First-principles data

Formula & Symmetry & Case & Method & Remark & Result & measured \\
\hline
Cs$_{2}$PbCl$_{3}$I & I4mm, tetragonal & - & HSE & - & calculated energy band gap 3.32 eV & - \\
Mg$_{3}$STe$_{2}$ & Imm2, orthorhombic & - & BEEF-vdW & - & lowest optical-branch frequency at the BZ center (negative for an imaginary mode) 68.83 cm⁻¹ & - \\
Na$_{4}$In$_{2}$PSb & Amm2, orthorhombic & - & HSE12s & - & calculated energy band gap 0.00 eV & - \\
elpasolite Cs2NaYI6 & - & - & r²SCAN & - & calculated smallest direct gap 3.586 eV & Cs2NaYI6 (P21/c): optical gap = 3.65 eV (powder, diffuse reflectance) \\
Na$_{2}$YBiO$_{4}$ & P2/m, monoclinic & - & r2SCAN+D3(BJ)-ATM & - & E$_{form}$ -2.26 eV per atom & - \\
Sc$_{3}$N$_{2}$ & P$\bar{3}$m1, trigonal & under biaxial strain of +1.5% in the (0001) plane, other dimensions fixed & HSE & without LO-TO splitting & highest optical phonon frequency at Γ 534 cm⁻¹ & - \\
V$_{2}$B$_{3}$ & Cmcm, orthorhombic & (001) in-plane biaxial strain of +1% & HSE & - & volume 8.2 A^3/atom & unstrained V2B3 (Cmcm): volume = 8.41 Å³/atom (diffraction) \\
α-BiFeO$_{3}$ & - & -1.5% [0001] uniaxial strain & PBEsol+DMFT & - & largest paramagnetic-state d-shell local moment at long times 4.683 Bohr magnetons; max. instantaneous d moment 4.712 Bohr magnetons & - \\
ω-Nb & P6/mmm & +1.5% uniaxial strain along [1-100] & HSE & without LO-TO splitting & highest optical phonon frequency at Γ 200 cm⁻¹ & - \\
Y$_{3}$Zr$_{3}$Sb$_{2}$As$_{4}$ & P$\bar{1}$, triclinic & - & PET-MAD-S 1.6 (machine-learned potential) & - & G$_{VRH}$ 54.69 GPa; Young's modulus E in the Hill approximation 135.7 GPa; maximum zone-centre phonon frequency ω$_{max}$ of the modelled cell 239.8 cm⁻¹; mixing enthalpy with respect to R$\bar{3}$m YZrSb$_{2}$ and R$\bar{3}$m YZrAs$_{2}$ 8.975 meV/atom; Poisson's ratio ν$_{H}$ in the Hill approximation 0.240; v$_{L}$ (polycrystal) 5.034 km/s & - \\
W & Im$\bar{3}$m, cubic & +0.5% [111] uniaxial strain & PET-OMat-S (machine-learned potential) & - & ΔE vs. the undeformed cell 0.459 meV/atom; σ$_{uniaxial}$ (tensile > 0) 1.768 GPa & - \\
Mg$_{2}$SiO$_{4}$ & Fd$\bar{3}$m, cubic & +3% [111] uniaxial strain & DD-RSH-CAM & - & calculated smallest direct gap 8.875 eV & unstrained Mg2SiO4 (forsterite, Pnma): band gap = 8.7 eV (300 K, normal-incidence specular reflectance) \\
NaLiSO$_{4}$ & I$\bar{4}$, tetragonal & - & LDA & - & second-order elastic constant C$_{33}$ 50.50 GPa; second-order elastic constant C$_{44}$ 7.25 GPa; Poisson's ratio ν$_{H}$ in the Hill approximation 0.413; v$_{L}$ (polycrystal) 5.050 km/s; S-wave velocity of the polycrystalline material 1.944 km/s; Debye characteristic temperature from elastic data 281.2 K & - \\
MgO$_{2}$ & Pa$\bar{3}$, cubic & +1.5% [001] uniaxial strain & AM05 & without LO-TO splitting & highest optical phonon frequency at Γ 910 cm⁻¹ & - \\
SnSi$_{2}$ & Imma, orthorhombic & (001) in-plane biaxial strain of -2.25% & MACE-MPA-0 (machine-learned potential) & - & volume 24.2 A^3/atom & - \\
Pb$_{4}$SbSe$_{2}$Br & I4/mmm, tetragonal & - & r²SCAN & - & volume 31.6 A^3/atom & - \\